NbMnIrAl intermetallic (space group F4̄3m, No. 216), (110) slab, 10.7 Å film by hybrid DFT (HSE06) -> largest spin moment on one atom 4.222 μB
FeCdC₂O₆ (space group R3̄, No. 148) by PBEsol+U -> largest spin moment on one atom 3.756 μB
spinel CdCr2S4 (space group Fd-3m) by vdW-DF-cx -> largest spin moment on one atom 2.905 μB; vs observed: ordered moment = 3 μB (normal cubic spinel, single crystal, for Cr, 2 K, SQUID magnetometry)
Al₃BN₂P₂ (space group P4̄m2, No. 115), neutral V_N defect, 64-atom cell by DFT (r2SCAN) (remark: doubtful: the result may have an error that comes from the set-up or the analysis) -> largest spin moment on one atom 0.067 μB
KNaGdTaO5 (space group P4/nmm), (100) surface, 11.3 Å film by DFT (PBEsol) -> largest spin moment on one atom 6.876 μB
cobalt silicide Co₃Si, film, in (100) orientation,, about 8 Å thick, with Fe for the outermost Co by DFT (PBEsol) (remark: doubtful: the cells may differ in a second way, such as a distortion that only some of them made, so their differences needn't come from the stated change) -> largest spin moment on one atom 2.473 μB
CdBiS2Cl (space group C2/m), neutral Bi vacancy, 30-atom cell by DFT (r2SCAN) (remark: doubtful) -> largest spin moment on one atom 0.809 μB
Gd₂O₂Te (gadolinium oxytelluride) (space group I4/mmm, No. 139), (101) slab, 3.7 Å film by DFT (r2SCAN) -> largest spin moment on one atom 6.756 μB
Rb2CuCl2Br2 (space group Cmce) by DFT (r2SCAN) -> largest spin moment on one atom 0.523 μB
magnesium iridium indium oxide Mg₂IrInO₆ (space group R3, No. 146) by PBEsol+SOC (remark: not the ground state; doubtful) -> largest spin moment on one atom 0.053 μB, largest orbital moment on one atom, in size 0.015 μB
strontium manganese oxide Sr₃Mn₂O₇ (space group I4/mmm, No. 139) by r2SCAN+rVV10 (remark: not the ground state) -> largest spin moment on one atom 2.557 μB
Ba2UCoO6 (space group Fm-3m) by HSEsol -> largest spin moment on one atom 2.635 μB
tavorite-type HFeSO₅ by LDA+U (remark: not the ground state) -> largest spin moment on one atom 4.413 μB; vs observed: HFeSO5 (Pnma): ordered moment = 4.55 μB (for Fe, 4.2 K, neutron powder diffraction)
CrIr₃ intermetallic (space group Pm3̄m, No. 221) by DFT (r2SCAN) -> largest spin moment on one atom 2.344 μB
nickel platinum fluoride Ni₂PtF₈ (space group C2/m, No. 12), (001) slab, 4.2 Å film by GAM (remark: not the ground state) -> largest spin moment on one atom 1.610 μB
NdSb2O4I (space group P4/mmm) by hybrid DFT (HSE06) -> largest spin moment on one atom 2.829 μB
indium vanadium oxide In₂V₂O₇ (space group C2/m, No. 12), (110) slab, 15.4 Å film by hybrid DFT (HSE06) (remark: doubtful: the cells may be in different spin or electronic states, so their differences needn't come from the stated change) -> largest spin moment on one atom 0.816 μB
BiCrO3 (space group Pnma) by DFT (LDA) (remark: not the ground state) -> largest spin moment on one atom 2.949 μB; vs observed: BiCrO3 (C2/c): ordered moment = 2.55 μB (for Cr, by neutron diffraction)
Sn₄VS₃Se₇ (space group P3m1, No. 156), Sb_Sn defect (site 2 of 4), 1 in 12 by HISS -> largest spin moment on one atom 2.051 μB
lithium cerium antimonide Li₃CeSb₂ (space group P3̄m1, No. 164), (101̄0) slab, 15.7 Å film by DFT (PBEsol) -> largest spin moment on one atom 0.927 μB
iron bismuth fluoride FeBi₂F₈ (space group C2/m, No. 12) by DFT (r2SCAN) -> largest spin moment on one atom 3.531 μB
barium scandium iron oxide Ba₃ScFe₂O₉ (space group P3̄m1, No. 164) by HISS -> largest spin moment on one atom 3.551 μB
delafossite AgAlO2 (space group R-3m), Ta substituting for Ag, 1 in 7 by DFT (r2SCAN) (remark: doubtful: differences from other cells or methods may come from unequal k-meshes, smearings or other settings) -> largest spin moment on one atom 0.657 μB
D03 TbMg₃ by OFR2 -> largest spin moment on one atom 5.572 μB
Cs2KCrBr6 (space group Fm-3m), (110) surface, 15.7 Å film by r2SCAN+rVV10 -> largest spin moment on one atom 2.947 μB
Pt₂VS₄Te₂ (space group C2/m, No. 12) by DFT (LDA) -> largest spin moment on one atom 1.320 μB
Mn₂FeCo intermetallic (space group R3m, No. 160), (112̄0) slab, 7.3 Å film by DFT (PBEsol) (remark: doubtful) -> largest spin moment on one atom 3.366 μB
vanadium indium fluoride VInF₃ (space group C2/m, No. 12) by vdW-DF -> largest spin moment on one atom 2.273 μB
U₂Fe₂Sn intermetallic (space group P4/mbm, No. 127), (100) slab, 3.6 Å film by DFT (PBEsol) (remark: doubtful: differences from other cells or methods may come from unequal k-meshes, smearings or other settings) -> largest spin moment on one atom 1.492 μB
rubidium vanadium bromide RbVBr₃ (space group P6₃/mmc, No. 194), (101̄0) slab, 19.0 Å film by DFT (PBEsol) -> largest spin moment on one atom 2.469 μB
CmO (space group Fm-3m) by WC (remark: not the ground state) -> largest spin moment on one atom 6.318 μB
cesium ruthenium oxide Cs₄RuO₄ (space group C2/m, No. 12), (010) slab, 9.9 Å film by hybrid DFT (HSE06) -> largest spin moment on one atom 1.149 μB